Simulation summary

Within PBE, NiMo2TiGe8 in Pm ((010) biaxial strain, ε = -2%) is found to have a calculated band gap of 0.0 eV.
AlSc3O6 in R-3 was studied in r²SCAN0, where its calculated band gap equals 7.1 eV.
beta-tridymite SiO2 was studied in PBE, where its calculated band gap equals 5.4 eV. Experiment gives SiO2 (amorphous, fused silica) a band gap of 8.9 eV.
Within GW (G₀W₀@PBE), CsCl-type RbF is found to have a calculated band gap of 9.2 eV. Experiment gives RbF (Fm-3m) a band gap of 10.3 eV.
SnGeSSe in Pm was studied in r2SCAN, where its calculated band gap equals 0.8 eV.
GaInY2O6 in P-6m2 (pressure: 6 GPa) was studied in GW (G₀W₀@PBEsol), where its calculated band gap equals 3.8 eV.
Within PBE0@PBE, SnHfO4 in Cmmm (uniaxial strain ε = -1% along [010]) is found to have a calculated band gap of 4.9 eV.
Ta4B3 in R3m was studied in PBE, where its calculated band gap equals 0.0 eV.
Within PBE, TiZrGe2Si2 in P2 ((001) plane strained biaxially by +1%, remaining dimensions unchanged) is found to have a calculated band gap of 0.0 eV.
NaLiBi2O6 in R3 (on the lattice of NaLiNb2O6) was studied in PBEsol, where its calculated band gap equals 1.0 eV.
Within PBEsol, NiTi2S2Se2 in Cm (-3% uniaxial strain along [100]) is found to have a calculated band gap of 0.0 eV.
Sn3Si5C4Ge4 in P3m1 (pressure: 2.5 GPa) was studied in PBEsol, where its calculated band gap equals 0.0 eV.
InSb in Fm-3m (lattice fixed to that of InAs) was studied in HSE06, where its calculated band gap equals 0.0 eV. In the lab, unstrained InSb (zincblende, F-43m) shows a band gap of 0.18 eV (298 K).
Ge4STeSe2 in Pm ((001) biaxial strain, ε = -0.5%) was studied in PBE0@PBE, where its calculated band gap equals 1.8 eV.
Within PBE+D3(BJ), Ga6Se5S in Cm is found to have a calculated band gap of 0.9 eV.
Within PBE, Ga3In2P2As3 in Cm ((010) plane strained biaxially by +1.5%, remaining dimensions unchanged) is found to have a calculated band gap of 0.3 eV.